First-principles data

Calculations on Eu3Rh9Pb3Ge2 (P-62m) with PBE+U yield a largest local magnetic moment (spin contribution) of 6.680 Bohr magnetons.
Calculations on Li5PS4Cl2 (Amm2) (+0.75% uniaxial strain along [010]) with rev-vdW-DF2 yield a m_e* of 1.27 m0.
Calculations on ordered ZnS0.8Se0.2 (R3m) with PBE+D3(BJ) yield a hole eff. mass (directional harmonic avg.) of 0.418 m0.
As measured, GeTe (R3m) has a bulk modulus of 36.7 GPa (resonant ultrasound spectroscopy at room temperature). Calculations on germanium monotelluride (GeTe) (P63/mmc) with GGA-PBE yield a bulk modulus of 47 GPa.
With GGA-PBE, we obtain for Ru4Ge3Si (R3) (+1% biaxial strain in the (0001) plane) a ΔE vs. the undeformed cell of 3.180 meV atom⁻¹ and a mean biaxial stress (tension positive) of 3.651 GPa.
With GFN1-xTB (tight binding), we obtain for ordered In0.375Ga0.625N (Pm) (+1.5% biaxial strain in the (001) plane) a ΔE vs. the undeformed cell of 3.412 meV atom⁻¹ and a mean biaxial stress (tension positive) of 2.467 GPa.
With GGA-PBEsol, we obtain for an ultrathin sheet of NbWTe4 a unit-cell parameter a of 3.544 Å, a lattice parameter b of 6.144 Å, a mean distance to the closest neighbouring atom of 2.735 Å and a geometric thickness (center to center of the outermost atoms) of 3.840 Å.
Calculations on Ti2Ta2Ru5Ni (P4mm) with LDA (remark: doubtful: the smearing may have much effect on the result) yield a largest local magnetic moment (spin contribution) of 0.000 Bohr magnetons.
With GGA-PBEsol, we obtain for Mn2Fe2CoNi3 (P4mm) (remark: doubtful) a mean density of states in a window of roughly ±0.2 eV centred on E_F of 1.201 states/eV per atom and a degree of spin polarisation around E_F of 23.93 %.
Calculations on an ultrathin sheet of stannous oxide (SnO) (-1% biaxial strain in its plane) with LDA yield a conduction band minimum below the vacuum level of 3.27 eV.
Calculations on tantalum dioxide (TaO2) (Pa-3) with LDA yield a mean density of states in a window of roughly ±0.4 eV centred on E_F of 0.702 states/eV per atom.
Calculations on ordered NaTa0.5Nb0.5O3 (R-3) with GGA-PBEsol yield a mean atomic volume of 11.9 Å³ per atom.
When unstrained CdTe (F-43m) is measured, the highest zone-centre phonon is 141 cm⁻¹ (Raman scattering). With LDA, we obtain for cadmium telluride (CdTe) (-1.5% biaxial strain in the (001) plane) (remark: without LO-TO splitting) a highest-frequency Γ mode without LO–TO splitting of 156 1/cm.
With GGA-PBE, we obtain for barium monoferrite (BaFe2S4) (I4/m) (+1% uniaxial strain along [100]) a magnetization M of 0.00 μB per atom.
With GGA-PBEsol, we obtain for Ti4CrFe2Cu (R3m) a mean density of states in a window of roughly ±0.2 eV centred on E_F of 0.836 states/eV per atom.
With r²SCAN, we obtain for ordered Zr0.8Hf0.2O2 (Immm) a ΔH_f of -3.70 eV per atom.
Calculations on cubic tungsten(VI) oxide (-0.8% uniaxial strain along [001]) with WC (remark: without LO-TO splitting) yield a highest-frequency Γ mode without LO–TO splitting of 642 1/cm.
When GaAs (P63mc) is measured, a = 3.989, c = 6.564 Å (powder). When GaAs (cubic, F-43m) is measured, the density is 5307 kg/m³ (single crystal). Calculations on wurtzite GaAs (P63mc) with GGA-PBEsol yield a density of 5.293 g/cm³, a mean distance to the closest neighbouring atom of 2.449 Å, a unit-cell parameter a of 3.991 Å, a lattice constant c of 6.579 Å and a mean distance d_avg of the 4 nearest atoms from the As site of 2.452 Å.
Calculations on CuC5N3H4S (P21) (+1% biaxial strain in the (001) plane) with optB88-vdW (remark: doubtful) yield a hole eff. mass (directional harmonic avg.) of 1.303 m0.
Calculations on ordered CuIn0.5Ga0.5O2 (P-3m1) (-2.4% uniaxial strain along [1-100]) with GGA-PBEsol yield a lowest zone-center optical phonon frequency (negative if imaginary) of 41.92 1/cm.
Calculations on ScYAlN3 (P3m1) (on the lattice of ScInAlN3) with GGA-PBEsol (remark: doubtful: the gap is so narrow that the bands may be crossed or inverted) yield a calculated minimum direct energy gap of 1.260 eV.
With GGA-PBEsol, we obtain for ordered In0.5Ga1.5O3 (R3) a ΔH_f of -1.85 eV per atom.
With optB86b-vdW+U, we obtain for ordered ZnS0.5Se0.5 (R3m) a m_e* of 0.16 m0.
Calculations on MnFeNi4Pd2 (P-4m2) with GGA-PBE yield a magnetization M of 1.24 μB per atom.